{"formula": "Ti4NbC4", "sg": "I4/m", "xc": "r2SCAN", "volume [Å³ per atom]": 11.5}
{"formula": "TbRh2Si2", "sg": "I4/mmm", "case": "(001) slab", "xc": "r2SCAN", "work function [eV]": 2.80}
{"formula": "MnP-type PtSi", "xc": "LDA", "bulk modulus [GPa]": 204}
{"formula": "CdC2N4H8S2Br2", "sg": "Pnma", "xc": "r2SCAN+rVV10", "volume [Å³ per atom]": 13.2}
{"formula": "AcPdSi3", "sg": "I4mm", "xc": "r2SCAN", "shear modulus [GPa]": 60, "Young's modulus [GPa]": 152}
{"formula": "rocksalt-derived Mg2NbN3", "sg": "C2/m", "xc": "HSE06", "volume [Å³ per atom]": 10.3}
{"formula": "CuZn(OH)3Cl", "sg": "P21/m", "xc": "r2SCAN+U+rVV10", "formation energy [eV per atom]": -1.18}
{"formula": "Pt3Se4", "sg": "R-3m", "xc": "r2SCAN+D4", "shear modulus [GPa]": 34, "Young's modulus [GPa]": 87}
{"formula": "CuTaS3", "sg": "Pnma", "xc": "HSE06", "complexity factor of the holes in HSE06": 3.9, "hole mass in HSE06, in the lightest direction [mₑ]": 0.63, "hole mass in HSE06, in the heaviest direction [mₑ]": 6.77, "least vertical distance from the holes' band to the next, near its edge, in HSE06 [eV]": 0.00, "assured complexity factor of the holes in HSE06": 3.9, "assured density-of-states mass of the holes in HSE06 [mₑ]": 2.83}
{"formula": "Ba24Nb15O60(AsO4)", "sg": "R3m", "case": "spin-restricted", "xc": "r2SCAN", "volume [Å³ per atom]": 17.3}
{"formula": "LiNbO3-type LiTaO3", "xc": "HSE06", "calculated band gap [eV]": 5.42, "lab value": "band gap = 4.5 eV (UV absorption edge)"}
{"formula": "Sc5ZrCo4", "sg": "P4/mmm", "xc": "r2SCAN", "magnetic moment [μB per atom]": 0.00}
{"formula": "Zr6FeBi2", "sg": "P-62m", "case": "(10-10) slab, spin-restricted", "xc": "LDA", "work function [eV]": 4.05}
{"formula": "orthorhombic perovskite BaPbO3", "xc": "HSE06", "calculated least direct gap [eV]": 0.50, "calculated band gap with spin-orbit coupling [eV]": 0.48}
{"formula": "thortveitite-type In2Si2O7", "xc": "r2SCAN", "density [g/cm³]": 5.01, "energy above competing phases [meV/atom]": -22, "cohesive energy [eV/atom]": 5.58, "lab value": "density = 5112 kg/m³"}
{"formula": "triclinic NiV2O6", "case": "(110) slab", "xc": "r2SCAN+U", "surface energy [J/m²]": 0.56}
{"formula": "AlTi4N3", "sg": "P63/mmc", "xc": "r2SCAN", "elongation of the equilibrium shape": 1.32, "flatness of the equilibrium shape": 1, "share of the equilibrium shape on its main form of face [%]": 48, "mean surface energy of the equilibrium shape [J/m²]": 2.17, "formation energy of a 5 nm particle [eV per atom]": -1.442, "sphericity of the equilibrium shape": 0.92}
{"formula": "Ti3Co2", "sg": "P4/mmm", "case": "(105) slab", "xc": "r2SCAN", "work function [eV]": 4.14}
{"formula": "Mn4Al3B2", "sg": "Cmmm", "xc": "r2SCAN", "bulk modulus [GPa]": 106}
{"formula": "MgCu2-type TmAl2", "xc": "r2SCAN", "root-mean-square Fermi velocity [10⁵ m/s]": 4.42, "plasma frequency along a [eV]": 4.00, "plasma frequency along b [eV]": 4.00, "plasma frequency along c [eV]": 4.00}
{"formula": "KZnSb", "sg": "P63/mmc", "xc": "HSE06", "calculated least direct gap [eV]": 1.25, "density [g/cm³]": 3.94, "energy above competing phases [meV/atom]": -105}
{"formula": "Ca2GeO4", "sg": "Fd-3m", "xc": "r2SCAN+rVV10", "bulk modulus [GPa]": 143}
{"formula": "CaVO2", "sg": "R-3m", "xc": "r2SCANh", "formation energy [eV per atom]": -2.86}
{"formula": "CsCuO2", "sg": "Cmcm", "xc": "r2SCAN", "shear modulus [GPa]": 13, "Young's modulus [GPa]": 35}
{"formula": "6H-SiC", "sg": "P63mc", "case": "Y on Si's site", "xc": "the study of a defect (r2SCAN, against HSE06's band edges)", "defect's formation energy in mid-gap, under the growth that favours it [eV]": 4.55}
{"formula": "In3TaO7", "sg": "P-1", "xc": "derived from a search for surface states (r2SCAN)", "remark": "the crystal distorts in a learned potential", "share of the crystal's semilocal gap that the face keeps [%]": 91}
{"formula": "ScAgZn4", "sg": "F-43m", "xc": "r2SCAN", "density [g/cm³]": 7.24, "energy above competing phases [meV/atom]": 67, "cohesive energy [eV/atom]": 2.32, "states at Fermi level [per eV per atom]": 0.55}
{"formula": "Be16PbGe8Si7P32", "sg": "I-4", "xc": "r2SCANh", "calculated band gap [eV]": 1.60}
{"formula": "fluorite CaF2", "xc": "HSE06", "formation energy [eV per atom]": -4.08, "lab value": "formation enthalpy = -4.198 eV/atom (298.15 K)"}
{"formula": "Rb2SrBr4", "sg": "Pbam", "xc": "r2SCAN+rVV10", "shear modulus [GPa]": 8, "Young's modulus [GPa]": 20}
{"formula": "BaZnAsF", "sg": "P4/nmm", "xc": "r2SCAN+rVV10", "magnetic moment [μB per atom]": 0.00}
{"formula": "Sc5AsS4", "sg": "Immm", "xc": "r2SCAN+rVV10", "shear modulus [GPa]": 63, "Young's modulus [GPa]": 157}